First-principles data

Ga₂TeS, point defect Ga_S⁰ in a sheet, 48-atom cell | HSE | calculated maximum gap around the Fermi energy 1.531 eV | calculated gap between the highest occupied and lowest unoccupied levels 0.000 eV
Cs2PtCl4 (space group P4/mmm) | HSE | calculated maximum gap around the Fermi energy 3.631 eV | calculated gap between the highest occupied and lowest unoccupied levels 3.631 eV
Pb₃SeTe₂ (space group No. 2) | DD-r2SCANH | calculated maximum gap around the Fermi energy 0.982 eV | calculated gap between the highest occupied and lowest unoccupied levels 0.982 eV
SrPb3S4 (space group Cmmm) | HSE12s | calculated maximum gap around the Fermi energy 1.155 eV | calculated gap between the highest occupied and lowest unoccupied levels 1.155 eV
SbSBr (space group No. 12), point defect Sb_S⁰, 36-atom cell | HSE06+D3(BJ) | calculated maximum gap around the Fermi energy 0.739 eV | calculated gap between the highest occupied and lowest unoccupied levels 0.595 eV | total magnetic moment per cell 1 Bohr magnetons | maximum site-projected spin moment 0.267 Bohr magnetons [lab value: undoped SbSBr (Pnma): band gap 2.22 eV]
MgGeP2 (space group I-42d), Bi substituting for P, 12.5% Bi | B3PW91 | calculated maximum gap around the Fermi energy 2.142 eV | calculated gap between the highest occupied and lowest unoccupied levels 2.142 eV [lab value: undoped MgGeP2 (sphalerite, F-43m): band gap 2.0 eV]
SiO₂ (space group No. 141) | HSE | calculated maximum gap around the Fermi energy 7.444 eV | calculated gap between the highest occupied and lowest unoccupied levels 7.444 eV [lab value: SiO2 (amorphous): band gap 8.9 eV (approximate)]
GeS₂ (space group No. 122) | HSE | calculated maximum gap around the Fermi energy 3.790 eV | calculated gap between the highest occupied and lowest unoccupied levels 3.790 eV [lab value: GeS2 (phase not stated): band gap 3.4 eV]
KLaTi₂O₆ (space group No. 12), point defect V_O⁰ (4-fold site), 30-atom cell | GGA-PBEsol | calculated maximum gap around the Fermi energy 2.741 eV | calculated gap between the highest occupied and lowest unoccupied levels 0.564 eV
AgH3NBr (space group P21/m), Pb substituting for Ag, 1 in 8 | DD-PBE0 (remark: doubtful) | calculated maximum gap around the Fermi energy 2.150 eV
LiSr₂SiO₄F (space group No. 11), point defect Sn_Si, 1 in 4 | r2SCANh | calculated maximum gap around the Fermi energy 4.809 eV | calculated gap between the highest occupied and lowest unoccupied levels 4.809 eV
Mg₃ZnO₄ (space group No. 8) | HSE | calculated maximum gap around the Fermi energy 4.322 eV | calculated gap between the highest occupied and lowest unoccupied levels 4.322 eV
HfPt₂O₆ (space group No. 162), point defect Hfᵢ⁰, 27-atom cell | HSE (remark: doubtful) | calculated maximum gap around the Fermi energy 0.937 eV
Mg₂Mo₃O₈ (space group No. 186), point defect Fe_Mg (4-fold site), 1 in 4 | HSE (remark: doubtful: this method may have relaxed the cell to another structure than the given one) | calculated maximum gap around the Fermi energy 0.622 eV | calculated gap between the highest occupied and lowest unoccupied levels 0.000 eV | maximum site-projected spin moment 4.023 Bohr magnetons
Cd3Zn5Te8 (space group Pmm2) | DFT-LDA | calculated maximum gap around the Fermi energy 0.684 eV | calculated gap between the highest occupied and lowest unoccupied levels 0.684 eV
Ge₉Si₅ (space group No. 8), point defect P_Si (site 2 of 5), 1 in 15 | GFN1-xTB (tight binding) | calculated maximum gap around the Fermi energy 0.303 eV | calculated gap between the highest occupied and lowest unoccupied levels 0.000 eV
CuInTe2 (space group I-42d) | SCAN+rVV10 | calculated maximum gap around the Fermi energy 0.212 eV | calculated gap between the highest occupied and lowest unoccupied levels 0.212 eV [lab value: band gap 1.06 eV]
Cd5ZnSeTe5 (space group Cm) | PBE0 | calculated maximum gap around the Fermi energy 2.026 eV | calculated gap between the highest occupied and lowest unoccupied levels 2.026 eV
Ca3C3Cl2 (space group Cmcm) | B3PW91 | calculated maximum gap around the Fermi energy 2.425 eV | calculated gap between the highest occupied and lowest unoccupied levels 2.425 eV
Mg₃Zn₅S₈ (space group No. 156), point defect P_S (site 5 of 8), 1 in 24 | GGA-PBEsol | calculated maximum gap around the Fermi energy 1.834 eV | calculated gap between the highest occupied and lowest unoccupied levels 0.000 eV
CdSbO₃ (space group No. 146), point defect Ga_Cd (site 1 of 2), 1 in 8 | HSE | calculated maximum gap around the Fermi energy 1.963 eV | calculated gap between the highest occupied and lowest unoccupied levels 0.000 eV
Al₂O₃ (space group No. 6) | HSE | calculated maximum gap around the Fermi energy 6.294 eV | calculated gap between the highest occupied and lowest unoccupied levels 6.294 eV [lab value: Al2O3 (sapphire, R-3c): band gap 9.0 eV (300 K)]
In₂GaP₂Sb (space group No. 8), point defect Mg_In (next to 3 P and 1 Sb), 1 in 12 | HSE | calculated maximum gap around the Fermi energy 0.456 eV | calculated gap between the highest occupied and lowest unoccupied levels 0.000 eV
SrLa2ZrO6 (space group R3), Ta substituting for Zr, 1 in 4 | PBEsol+U | calculated maximum gap around the Fermi energy 3.675 eV | calculated gap between the highest occupied and lowest unoccupied levels 0.365 eV
RbKMnF₆ (space group No. 216) | HSE | calculated maximum gap around the Fermi energy 5.739 eV | calculated gap between the highest occupied and lowest unoccupied levels 5.739 eV | maximum site-projected spin moment 2.670 Bohr magnetons
K₂Al₂O₃F₂ (space group No. 12), point defect P_O (4-fold site), 1 in 12 | HSE03 (remark: doubtful) | calculated maximum gap around the Fermi energy 2.070 eV
rutile GeO₂ | r2SCAN+D3(BJ)-ATM | calculated maximum gap around the Fermi energy 2.578 eV | calculated gap between the highest occupied and lowest unoccupied levels 2.578 eV [lab value: band gap 4.68 eV (rutile, 10 K, optical absorption)]
post-perovskite MgGeO3 (space group Cmcm), P substituting for O (4-fold site), 1 in 18 | GW (G₀W₀@r2SCAN) | calculated maximum gap around the Fermi energy 2.356 eV | calculated gap between the highest occupied and lowest unoccupied levels 2.356 eV [lab value: undoped MgGeO3 (Pbca): optical gap 5.68 eV (polycrystal, 295 K, diffuse reflectance)]
ScGa2Al3N6 (space group P3m1) | DD-r2SCANH | calculated maximum gap around the Fermi energy 4.584 eV | calculated gap between the highest occupied and lowest unoccupied levels 4.584 eV
HMnOCl (space group No. 36), point defect Zn_Mn, 1 in 8 | DD-RSH-CAM | calculated maximum gap around the Fermi energy 6.079 eV | calculated gap between the highest occupied and lowest unoccupied levels 6.079 eV | total magnetic moment per cell 5 Bohr magnetons | maximum site-projected spin moment 4.528 Bohr magnetons
Zn₃Se₂Te (space group No. 119) | vdW-DF3-opt2 | calculated maximum gap around the Fermi energy 0.861 eV | calculated gap between the highest occupied and lowest unoccupied levels 0.861 eV
α-NiMoO₄ (space group No. 12), point defect Nb_Mo (site 1 of 2), 1 in 4 | LDA+U+SOC | calculated maximum gap around the Fermi energy 2.510 eV | calculated gap between the highest occupied and lowest unoccupied levels 0.000 eV [lab value: undoped NiMoO4 (C2/m): band gap 2.2 eV]